PBEsol+D3(BJ) predicts that a two-dimensional crystal of Al4Ga2Te3Se3 (remark: doubtful: the cell and its end members may not have kept one structure) has an enthalpy of mixing from the two-dimensional end members Al2TeSe and Ga2TeSe of the same structure type of -7.437 meV per atom.
DFT-PBE gives the (010) surface of orthorhombic InS (Pnnm) (10.7 Å film) a work function φ of 4.29 eV.
DFT-PBEsol gives the (100) surface of Co3Ag (Pmmn) (6.2 Å film) a near-Fermi-level density of states (DOS, window half-width ≈ 0.2 eV) of 0.987 states/eV per atom, a spin polarisation near the Fermi level of -70.97 % and a largest atomic spin magnetic moment of 1.852 μ_B.
DFT-PBEsol predicts that the (010) facet of Si2GeN4 (No. 11) (4.4 Å slab) has an ionization energy of 5.95 eV.
PBE+D3(BJ) gives a substitutional Sb impurity at the Mo site (site 1 of 3) in WMo3S4Se4 (No. 156) (substituted fraction x = 1/9) a theoretical gap between the highest occupied and lowest unoccupied levels of 0.000 eV.
DFT-PBEsol gives In2Ga4P5As (P1) a cell parameter a of 3.952 Å, a b-axis lattice constant of 6.534 Å and a unit-cell edge length c of 10.49 Å.
DFT-HSE06 predicts that a neutral Se antisite on the Sn site in a sheet of SnSe2 (calculated in a cell of 36 atoms) has a theoretical largest energy gap near the Fermi level of 1.445 eV and a theoretical gap between the highest occupied and lowest unoccupied levels of 1.445 eV.
PET-OMat-S (machine-learned potential) gives a substitutional Al impurity at the Mg site in cubic perovskite KMgF3 (substituted fraction x = 1/7) a substitutional energy of 2.38 eV.
DFT-PBEsol gives a neutral Al vacancy in NiAl4 (No. 12) (supercell of 30 atoms, under nickel-rich conditions) (remark: doubtful) a ΔEf of 0.45 eV.
MACE-MPA-0+D3(BJ) (machine-learned potential) gives Al4As3PO16 (I-4) a G_VRH of 18.55 GPa, an isotropic Young's modulus in the Voigt–Reuss–Hill (VRH) scheme of 42.47 GPa, a C11 of 36.98 GPa, a C12 of 1.45 GPa, a C13 of 15.67 GPa and a C33 of 49.41 GPa.
DFT-HSE06 gives a neutral Ga antisite on the Te site (site 1 of 3) in Ga4Te3Se (No. 156) ((0001)-oriented, in-plane biaxial strain of +2.25%, supercell size 32 atoms) (remark: doubtful: the step to a band edge, which was taken from another method's bands, may not hold here) a theoretical gap between the highest occupied and lowest unoccupied levels of 0.000 eV.
SevenNet-0 (machine-learned potential) predicts that corundum-type In2O3 (R-3c) has a V/N of 13.3 Å^3/atom. In the lab, it shows a volume of 12.61 Å³/atom (diffraction).